Benchmark for C10H10Br4I2N2O2U (P-1)

Volume. Calculations give 15.92 Å³/atom with r2SCAN+rVV10. Experiment gives 16.79 Å³/atom (293 K, diffraction).